{"formula": "MoMnIr2", "sg": "P4/mmm, #123", "xc": "PBEsol", "lowest Γ-point phonon frequency excluding acoustic modes (imaginary reported as negative) [1/cm]": 106.7}
{"formula": "CrN2", "sg": "P63/mmc", "xc": "HSE06", "calculated VBM–CBM gap [eV]": 0.8}
{"formula": "HNiOF", "sg": "R3m, #160", "case": "AFM ↑↑↓↓", "xc": "AM05", "largest local magnetic moment (spin contribution) [μB]": 1.520, "energy measured from the state obtained with initially parallel spins [meV per Ni atom]": 17.81}
{"formula": "IrPt12Ga3", "sg": "P4/mmm, #123", "xc": "SevenNet-0 (machine-learned potential)", "remark": "without LO-TO splitting", "maximum zone-center phonon frequency (no LO-TO splitting) [1/cm]": 153}
{"formula": "Sc2Cu2In", "sg": "P4/mbm, #127", "xc": "PBEsol", "density of states N(E) averaged over approximately E_F ± 0.2 eV [states/eV per atom]": 0.680}
{"formula": "Sc3Co4Hg", "sg": "R-3m, #166", "xc": "PBEsol", "formation energy [eV atom⁻¹]": -0.2}
{"formula": "MnFe4Al3", "sg": "P4/mmm, #123", "case": "-1% axial strain in the [001] direction", "xc": "HISS", "remark": "doubtful: it relaxed to a cell whose proportions differ from the given one's by over 8%", "atomic volume [Å3/atom]": 14}
{"formula": "Cu3IrAl8", "sg": "Pm-3m, #221", "xc": "PET-OMat-S (machine-learned potential)", "incompressibility [GPa]": 102}
{"formula": "K2ZnCoH6", "sg": "P-3m1, #164", "xc": "HSE06", "formation energy [eV atom⁻¹]": -0.2}
{"formula": "rocksaline MgMoN2", "case": "(0001) biaxial strain, ε_∥ = +3%, ε_⊥ = 0", "xc": "optB88-vdW", "hole effective mass m_h* harmonically averaged over directions [m0]": 0.421}
{"formula": "Ca2AuO2I", "sg": "R-3m, #166", "case": "(10-10)-plane biaxial strain: +0.75%", "xc": "r²SCAN", "atomic volume [Å3/atom]": 22}
{"formula": "wolframite-type nickel tungstate", "case": "+1.5% axial strain in the [010] direction", "xc": "r²SCAN", "calculated VBM–CBM gap [eV]": 1.7, "measured": "unstrained NiWO4 (wolframite, P2/c): band gap = 2.97 eV"}
{"formula": "RbCd2Zn2As3", "sg": "P-4m2, #115", "xc": "r²SCAN", "crystallographic density D_x [g/cm3]": 5.511, "mean nearest-neighbour (NN) spacing [angstrom]": 2.751, "lattice parameter along the a axis [angstrom]": 4.340, "lattice parameter c [angstrom]": 10.65, "mean Cd-site bond distance (CN = 9) [angstrom]": 2.952}
{"formula": "Ba4Co2AuZn", "sg": "P-6m2", "xc": "HSE06", "density of states N(E) averaged over approximately E_F ± 0.2 eV [states/eV per atom]": 0.782, "spin polarisation near the Fermi level [%]": -21.73, "largest local magnetic moment (spin contribution) [μB]": 2.257}
{"formula": "Sb6WO12", "sg": "R-3, #148", "xc": "r²SCAN", "atomic volume [Å3/atom]": 16}
{"formula": "ordered BeHg0.5Zn0.5Te0.5Se1.5", "sg": "Cm, #8", "case": "(001) biaxial strain, ε_∥ = +1.6%, ε_⊥ = 0", "xc": "PBEsol", "hole effective mass m_h* harmonically averaged over directions [m0]": 0.228, "strain energy E_s [meV per atom]": 4.964, "average in-plane stress (tensile positive) [GPa]": 2.205}
{"formula": "Sn3As4", "sg": "P-43m, #215", "case": "at a pressure of 3 GPa", "xc": "WC", "hole effective mass m_h* harmonically averaged over directions [m0]": 0.343}
{"formula": "C2H4O2SSe", "sg": "Pc, #7", "xc": "r²SCAN+rVV10", "conduction-band effective mass [m0]": 1.14}
{"formula": "Sc2NiGaO6", "sg": "R3, #146", "xc": "r²SCAN", "magnetic moment per atom [μ_B/atom]": 0.1}
{"formula": "Co3NiAl2", "sg": "Cm", "case": "+1.6% biaxial strain in the (100) plane, other dimensions held", "xc": "HSEsol", "density of states N(E) averaged over approximately E_F ± 0.2 eV [states/eV per atom]": 0.255, "spin polarisation near the Fermi level [%]": -15.01, "largest local magnetic moment (spin contribution) [μB]": 1.813}
{"formula": "SbN2F5", "sg": "Immm, #71", "xc": "G0W0+BSE", "binding energy of the first direct exciton [eV]": 3.953, "energy of the lowest optically active exciton [eV]": 6.850, "refractive index at λ = 589 nm from the Bethe–Salpeter equation": 1.349}
{"formula": "C16H48Ge4Tl2P2", "sg": "P-1, #2", "xc": "BLYP+D3(BJ)", "remark": "doubtful: it includes the strain energy of another functional's geometry", "formation energy [eV atom⁻¹]": -0.1}
{"formula": "PbGe6Se3Te4", "sg": "R3m", "xc": "rev-vdW-DF2", "atomic volume [Å3/atom]": 26}
{"formula": "Zr4NO", "sg": "I41md", "case": "-3% uniaxial strain along [001], other dimensions held", "xc": "r²SCAN", "remark": "doubtful: the average over energy may be far from the value at the Fermi level itself, and can even change the other way", "density of states N(E) averaged over approximately E_F ± 0.4 eV [states/eV per atom]": 0.448}
{"formula": "LaTlInAsSe4", "sg": "P2/m, #10", "xc": "PET-MAD-S 1.6 (machine-learned potential)", "formation energy [eV atom⁻¹]": -0.9}
{"formula": "2H-niobium diselenide", "xc": "LDA", "remark": "doubtful: a label or description may not fit the structure that was computed", "atomic volume [Å3/atom]": 21, "measured": "volume = 21.44 Å³/atom (diffraction)"}
{"formula": "SrTiO3 (strontium titanate)", "sg": "P4mm, #99", "xc": "LDA", "calculated E_g (direct) [eV]": 2.221, "measured": "SrTiO3 (Pm-3m): smallest direct gap = 3.85 eV (spectroscopic ellipsometry at room temperature)"}
{"formula": "La3NbO7", "sg": "Cmcm, #63", "case": "sheared by +3.6% between the [001] and [100] axes", "xc": "MN15", "calculated VBM–CBM gap [eV]": 6.3, "measured": "unstrained La3NbO7 (phase not stated): band gap = 3.9 eV (powder)"}
{"formula": "CaVO2H", "sg": "P4/mmm, #123", "xc": "GAM", "remark": "doubtful: it includes the strain energy of another functional's geometry", "formation energy [eV atom⁻¹]": -1.6}
{"formula": "BaAsO3", "sg": "Fm-3m", "xc": "SevenNet-l3i5 (machine-learned potential)", "formation energy [eV atom⁻¹]": -1.8}
{"formula": "Ir5Cu", "sg": "P4/mmm", "xc": "SevenNet-l3i5 (machine-learned potential)", "VRH shear modulus G [GPa]": 101.9, "Hill-averaged Young's modulus [GPa]": 275.0, "elastic stiffness coefficient c11 [GPa]": 471.5, "elastic stiffness coefficient c12 [GPa]": 198.2, "elastic stiffness coefficient c13 [GPa]": 263.0, "elastic stiffness coefficient c33 [GPa]": 355.9}
{"formula": "InSbS2", "sg": "R3m", "xc": "RPA@r²SCAN", "formation energy [eV atom⁻¹]": -0.3}